First-principles data

Co3VN (space group Pm-3m), (001) biaxial strain, ε = +1.5%
functional: DFT-PBEsol
magnetic moment per atom: 0.9 μ_B/atom

PbAu2PSb (space group Amm2), lattice parameters set to Au2GePSb values
functional: DFT-PBEsol
N(E) within ~0.2 eV of E_F: 0.274 states/eV per atom

Sc2O3 (space group R-3c)
functional: DFT-PBE
volume: 12 Å3/atom
measured: Sc2O3 (Ia-3): volume = 11.96 Å³/atom (diffraction)

ordered Cd0.5Hg0.5S (space group R3m)
functional: PBE+D3(BJ)
remark: doubtful: it includes the strain energy of another functional's geometry
formation enthalpy: -0.4 eV per atom

CoNi2Cu2 (space group R3m), at 5 GPa
functional: DFT (LDA)
N(E) within ~0.2 eV of E_F: 0.951 states/eV per atom
spin polarisation near the Fermi level: -50.58 %
maximum site-projected spin moment: 1.455 Bohr magnetons

Pt4ZrCa (space group F-43m)
functional: PET-OMat-S (machine-learned potential)
volume: 18 Å3/atom

CaF2-type Al2Pt
functional: DFT-r2SCAN
calculated band gap: 0.0 eV
measured: band gap = 0 eV (a metal, no gap)

L12 NiFe3 (space group Pm-3m)
functional: DFT-PBEsol
volume: 11 Å3/atom

cubic double perovskite TaPb2ScO6
functional: DFT-PBE
formation enthalpy: -2.3 eV per atom

ordered NaCl0.8Br0.2 (space group R-3m), (0001) biaxial strain, ε = +2.4%
functional: DFT-PBEsol
a: 4.098 Å
unit cell dimension c: 47.97 Å
density ρ: 2.404 g cm⁻³
avg. NN distance r_NN: 2.846 Å
shortest Na–neighbor distance in the first coordination shell: 2.835 Å
distance from Na to its farthest first-shell neighbor: 2.936 Å

ordered Ba2Zr0.5Ti0.5SnO6 (space group I4/mmm), (100) biaxial strain, ε = +2%
functional: DFT-PBEsol
m_e*: 0.29 mₑ

Ni5Fe4HoSi4 (space group I4/mcm)
functional: DFT-PBE
formation enthalpy: -0.5 eV per atom

Ti2BiSbO6 (space group Cm)
functional: DFT-PBE
density ρ: 6.176 g cm⁻³
avg. NN distance r_NN: 1.984 Å
a: 5.446 Å
b lattice parameter: 5.475 Å
unit cell dimension c: 9.428 Å
angle between the a and c axes of the conventional cell: 91.81 degrees

Mo2WNbSe8 (space group P-6m2), under uniaxial strain of -0.75% in the [1-100] direction
functional: r2SCAN+rVV10
volume: 21 Å3/atom

ordered Mg0.25Cd0.75S0.5Se0.5 (space group Amm2)
functional: SevenNet-0 (machine-learned potential)
minimum optical phonon frequency ω_min at the Γ point (imaginary modes negative): 36.48 cm⁻¹

Hf4CN2 (space group I-4m2), under uniaxial strain of -0.75% in the [110] direction
functional: DFT-PBE
volume: 14 Å3/atom

Ni9Fe2Mn (space group P4/mmm)
functional: MEAM (force field)
volume: 11 Å3/atom

MgPb (space group R-3m)
functional: DFT-PBE
remark: doubtful
mean Fermi speed: 12.02 10⁵ m/s

BaMnPBi (space group I4/mmm)
functional: DFT-HSE06
magnetic moment per atom: 0.0 μ_B/atom

AlGaInP3 (space group Cm), under uniaxial strain of -4.5% in the [010] direction
functional: SevenNet-0 (machine-learned potential)
strain-induced change in total energy: 12.06 meV/atom
uniaxial tensile stress (negative in compression): -3.753 GPa

Bi2LaLi3 (space group P-3m1), (0001) biaxial strain, ε = -1%
functional: r2SCAN+D3(BJ)-ATM
strain-induced change in total energy: 1.459 meV/atom
mean in-plane stress σ_∥ (positive = tensile): -0.987 GPa

MoCrC (space group P3m1)
functional: SevenNet-l3i5 (machine-learned potential)
minimum optical phonon frequency ω_min at the Γ point (imaginary modes negative): 173.7 cm⁻¹

HfZrCrN3 (space group I4mm)
functional: SCAN
formation enthalpy: -1.6 eV per atom

Zr2LaRbO6 (space group P4/mmm)
functional: RPBE
volume: 15 Å3/atom